DFT results

The (100) surface of BaY2NiO5 in Immm (5.6 Å film) was studied in HSE06 hybrid DFT (remark: not the ground state), where its IP equals 4.75 eV.

Within r2SCAN meta-GGA, a neutral H interstitial in Y10Ga3Sb3 in P-62m (32-atom cell) is found to have a D(E) averaged from about 0.4 eV below to about 0.4 eV above EF of 0.595 states/eV per atom.

Ti₂RuCoSi₂ (010) in Pmn2₁, no. 31 (12.2 Å film) was studied in HSE06 hybrid DFT (remark: doubtful: it includes the strain energy of another functional's geometry), where its surface energy γ equals 2.87 J/m2.

A sheet of Sb2SSe2 in R3m (1 layer) was studied in HSE03, where its calculated Eg^dir equals 1.300 eV. Experiment gives Sb2SSe2 (alloy, Pnma) a band gap of 1.25 eV (nanostructure, optical absorption).

Within HSE06 hybrid DFT, Ti2V2Mn in I4/mmm is found to have a calculated E_gap of 0.00 eV.

FePd3Ag in C2/m was studied in GGA-PBEsol (remark: doubtful: the cells may differ in a second way, such as a distortion that only some of them made, so their differences needn't come from the stated change), where its D(E) averaged from about 0.4 eV below to about 0.4 eV above EF equals 0.769 states/eV per atom, its spin polarisation near the Fermi level equals -29.18 % and its maximum site-projected spin moment equals 2.961 μ_B.

SnGe3O6 in R3 was studied in rev-vdW-DF2, where its volume per atom equals 14.7 Å³ per atom.

Within GGA-PBEsol, a substitutional silicon impurity at the bismuth site (SiBi) in InBi in P4/nmm, no. 129 (12.5% Si) is found to have a lattice parameter along the a axis of 4.846 angstrom, a lattice constant c of 4.792 angstrom, an average distance from the impurity site to the 4 nearest atoms of 2.861 angstrom and a relative variation of the volume per atom of -3.605 %.

Within r²SCAN+SOC, TaRh₂Zn (100) in I4/mmm, no. 139 (6.1 Å film) is found to have a work function Φ of 4.59 eV.

Within r2SCAN meta-GGA, Pb substituting for Ag in L12 Pt3Ag in Pm-3m (1 in 8) is found to have a D(E) averaged from about 0.4 eV below to about 0.4 eV above EF of 0.821 states/eV per atom.

A neutral Ga-on-Y antisite in Y2Cu4GaAl3 in P-4m2 (30-atom cell) was studied in optPBE-vdW, where its D(E) averaged from about 0.4 eV below to about 0.4 eV above EF equals 0.448 states/eV per atom.

Within GGA-PBEsol, neutral antisite selenium on the sulfur sublattice (SeS) in Pb₂CdSSe₂ in Imm2, no. 44 (30-atom cell, from the pure elements) is found to have a defect formation enthalpy ΔHf of 0.05 eV.

Within HSEsol, RuIr₃ in Pm3̄m, no. 221 is found to have a D(E) averaged from about 0.4 eV below to about 0.4 eV above EF of 0.669 states/eV per atom.

Au₂Pd₃Sn₂ in C2/m, no. 12 was studied in r2SCAN meta-GGA, where its volume per atom equals 17.5 Å³ per atom.

Within r2SCAN meta-GGA, Ce₂Ni₂Sn (001) in Immm, no. 71 (3.9 Å film) (remark: doubtful: it includes the strain energy of another functional's geometry) is found to have a surface energy γ of 1.17 J/m2.

WMoS₂Se₂ in P2/m, no. 10 was studied in rVV10, where its calculated E_gap equals 0.64 eV. In experiments on WMoS2Se2 (alloy, P63/mmc), the optical gap is 1.74 eV (nanostructure, UV-Vis absorbance).

Neutral antisite cobalt on the platinum sublattice (CoPt) in Fe₂CoPtB₂ in Fmm2, no. 42 (36-atom cell) was studied in GGA-PBEsol, where its average outward displacement of the defect's nearest neighbors equals -0.069 angstrom and its largest host-atom relaxation distance equals 0.132 angstrom.

Within GGA-PBEsol, Nb2Pd9Sb in P4/mmm is found to have a D(E) averaged from about 0.4 eV below to about 0.4 eV above EF of 0.716 states/eV per atom.

A substitutional silicon impurity at the germanium site (SiGe) in CuGeAsS in R3m, no. 160 (1 in 13) was studied in HSE06 hybrid DFT (remark: doubtful: it includes the strain energy of another functional's geometry), where its ΔE_sub equals -0.37 eV.

Within HSE06 hybrid DFT, a substitutional arsenic impurity at the carbon site (AsC) (site 2 of 7) in Sn₂Si₆C₇Ge in Cm, no. 8 (1 in 14) (remark: doubtful: the cell isn't fully relaxed) is found to have a D(E) averaged from about 0.4 eV below to about 0.4 eV above EF of 0.089 states/eV per atom.

AlSCl in P21/m was studied in HSE06+D3, where its calculated widest gap in the density of states around EF equals 5.170 eV and its calculated HOMO-LUMO energy gap ΔEHL equals 5.170 eV.

Within HSE06 hybrid DFT, the (100) surface of AmOCl in P4/nmm (9.9 Å film) (remark: doubtful) is found to have an electron affinity of 3.08 eV.

In₂Al₂PAs₃ in Cmm2, no. 35 was studied in HSE12, where its direction-averaged hole mass mh (harmonic mean) equals 0.221 m0.

Within HSE06 hybrid DFT, Nb₂WTiC₄ in R3m, no. 160 is found to have a D(E) averaged from about 0.2 eV below to about 0.2 eV above EF of 0.289 states/eV per atom.

A neutral He interstitial in ZrWGe in Pnma (24-atom cell) was studied in HSE06 hybrid DFT, where its D(E) averaged from about 0.4 eV below to about 0.4 eV above EF equals 0.331 states/eV per atom.

Within GGA-PBEsol, the (11-20) surface of PbHfO3 in R-3 (8.5 Å film) is found to have a mean nearest-neighbour (NN) spacing of 2.075 angstrom, a film thickness t from the outermost nuclear positions of 7.420 angstrom and a minimum distance between any two atoms of 1.958 angstrom.

Within r2SCAN meta-GGA, a neutral vacancy on the strontium sublattice (VSr) (9-fold site) in Sr₂LaCoMnO₇ in I4mm, no. 107 (48-atom cell) (remark: doubtful: the cell isn't fully relaxed) is found to have a D(E) averaged from about 0.4 eV below to about 0.4 eV above EF of 0.130 states/eV per atom, a spin polarisation near the Fermi level of -29.39 %, a total magnetic moment per cell of 22 μ_B and a maximum site-projected spin moment of 2.790 μ_B.

Pb₂SnSeTe₂ (112̄0) in P3m1, no. 156 (11.1 Å film) was studied in r2SCAN meta-GGA, where its calculated E_gap equals 0.82 eV.

A neutral carbon interstitial (Cᵢ) in Ti₂Nb₃CN₄ in P6̄m2, no. 187 (40-atom cell, from the pure elements) was studied in r²SCAN+SOC (remark: doubtful: it includes the strain energy of another functional's geometry), where its defect formation enthalpy ΔHf equals -0.62 eV.

Within v2-sregTM, MgRhSi₂ (010) in Cmcm, no. 63 (4.5 Å film) is found to have a work function Φ of 4.34 eV.

Within GGA-PBEsol, Pb substituting for Al (next to 1 N) in In3Al2N4As in Cm (1 in 6) is found to have a D(E) averaged from about 0.4 eV below to about 0.4 eV above EF of 0.147 states/eV per atom.

L12 MnPd₃ (111) (8.9 Å film) was studied in GGA-PBEsol, where its surface energy γ equals 1.71 J/m2.